Task: estimate the DFT-r2SCAN result for LuCuSe₂ (No. 156).
Answer: mean electron effective mass 0.71 electron masses

Q: What does DFT-r2SCAN give for SrCaTiO₄ (No. 107)?
A: The density-of-states mass of the electrons is 1.93 mₑ, the electron mass in the lightest direction is 0.44 mₑ, the electrons' distance to the next band at their edge is 0.85 eV, the density-of-states mass of the holes is 3.39 mₑ, the hole mass in the lightest direction is 0.98 mₑ and the hole mass in the heaviest direction is 2.29 mₑ.

Task: estimate the DFT-PBEsol result for Ni₂SbTe (No. 187).
Answer: resistivity at 300 K 13.8 μΩ cm

Q: What does r2SCAN+D4 give for AuOBr (No. 14)?
A: The formation energy is -0.14 eV per atom.

Task: estimate the r2SCAN+rVV10 result for MnSbTe₂I (No. 156).
Answer: hole mass in the heaviest direction 8.85 mₑ, holes' distance to the next band at their edge 0.36 eV, electrons' least distance to the next band, among the states near their edge 0.19 eV and holes' least distance to the next band, among the states near their edge 0.17 eV

Q: What does DFT-r2SCAN give for Rh3PbSn2 (P-62m)?
A: The volume is 19.9 Å³ per atom.

Q: What does DFT-HSE06 give for Mg₂C₂AsN₃ (No. 5)?
A: The calculated band gap is 2.78 eV.

Task: estimate the r2SCAN+rVV10 result for NaTe₃ (No. 129).
Answer: least plasma energy over polarisations 0.26 eV, share of sunlight that a flat surface absorbs 30 %, plasmonic quality −ε1/ε2 at 633 nm 0.00 and reflectance at 633 nm 73 %

Q: What does rev-vdW-DF2 give for thorium oxide telluride (ThOTe) (No. 129)?
A: The calculated band gap is 0.22 eV.
When it is measured, the optical gap is 1.45 eV (at an unstated temperature, by optical absorption, on a single crystal).

Task: estimate the DFT-r2SCAN result for BeP2O4F4 (C2/c).
Answer: volume 13.4 Å³ per atom

Q: What does DFT-r2SCAN give for Ti₂Ga (No. 194)?
A: The volume is 16.0 Å³ per atom.
Experimentally, Ti2Ga (P63/mmc) has a volume of 16.15 Å³/atom (diffraction).

Q: What does DFT-PBEsol give for Os₂TiAl (No. 225)?
A: The resistivity at 300 K is 16.1 μΩ cm.

Task: estimate the an independent-particle absorption spectrum (r2SCAN, shifted to HSE06's gap) result for BaGe(AsO4)2 (C2/m).
Answer: birefringence at 589 nm 0.050, refractive index at 589 nm 1.77 and calculated height of the onset of absorption above the band gap 0.28 eV

Task: estimate the r2SCAN, harmonic result for YbMgGe (No. 62).
Answer: mean force constant of Ge by r2SCAN 87 N/m

Task: estimate the rev-vdW-DF2 result for TaMoSe₂S₂ (No. 187).
Answer: volume 19.9 Å³ per atom

Task: estimate the DFT-PBEsol result for Zr₆MoSb₂ (No. 189).
Answer: net magnetic moment 0.00 μB per atom